First-principles data

Calculations on a (001)-oriented surface of scheelite yttrium orthoniobate (5.4 Å thin film) with HSE12 yield a theoretical E<sub>g</sub>^dir of 6.423 eV. In experiments on bulk YNbO4 (C2/c), the band gap is 4.1 eV (powder, absorption edge and luminescence excitation).
Calculations on a (100)-oriented surface of Cl<sub>5</sub>Cs<sub>2</sub>Tl (I4mm, #107) (11.6 Å thin film) with HISS+SOC yield a theoretical E<sub>g</sub>^dir of 4.102 eV.
With DFT-HSE06, we obtain for a (100)-oriented surface of As<sub>2</sub>Ga<sub>2</sub>InSb (I-4m2, #119) (6.3 Å thin film) a theoretical E<sub>g</sub>^dir of 1.007 eV.
Calculations on a nanosheet of InScTe<sub>3</sub> (Cmc2<sub>1</sub>, #36) (2 ML) with DFT-HSE06 yield a theoretical E<sub>g</sub>^dir of 1.390 eV and a m<sub>h</sub>* (harmonic average over directions) of 0.233 m_e.
Calculations on CdHgTe2 (P3m1) with HSE03 yield a theoretical E<sub>g</sub>^dir of 0.414 eV.
With HISS, we obtain for a nanosheet of SSe<sub>3</sub>Sn<sub>3</sub> (P2<sub>1</sub>/m, #11) (1 layer thick) a theoretical E<sub>g</sub>^dir of 1.333 eV.
With DFT-r2SCAN, we obtain for the (010) surface of Tl5BiTe4 (C2/m) (9.0 Å film) a theoretical E<sub>g</sub>^dir of 1.025 eV.
Calculations on a (010)-oriented surface of BiSbSe<sub>5</sub>Sn<sub>2</sub> (Cm, #8) (11.7 Å thin film) with DFT-HSE06 yield a theoretical E<sub>g</sub>^dir of 1.367 eV.
Calculations on the (11-20) surface of CsTlO2 (R-3m) (7.1 Å film) with DFT-PBEsol yield a theoretical E<sub>g</sub>^dir of 1.641 eV.
With DFT-r2SCAN, we obtain for a (001)-oriented surface of Ag<sub>2</sub>GeS<sub>3</sub> (P2<sub>1</sub>/c, #14) (11.7 Å thin film) a theoretical E<sub>g</sub>^dir of 2.064 eV. When bulk Ag2GeS3 (Cmc21) is measured, the smallest direct gap is 2.13 eV (powder, UV-vis diffuse reflectance).
With DFT-r2SCAN, we obtain for Cs<sub>2</sub>H<sub>6</sub>Si (Fm-3m, #225) a theoretical E<sub>g</sub>^dir of 3.201 eV.
Calculations on a (110)-oriented surface of magnesium pyrovanadate (C2/m, #12) (15.1 Å thin film) with r2SCAN+D3(BJ) yield a theoretical E<sub>g</sub>^dir of 3.096 eV.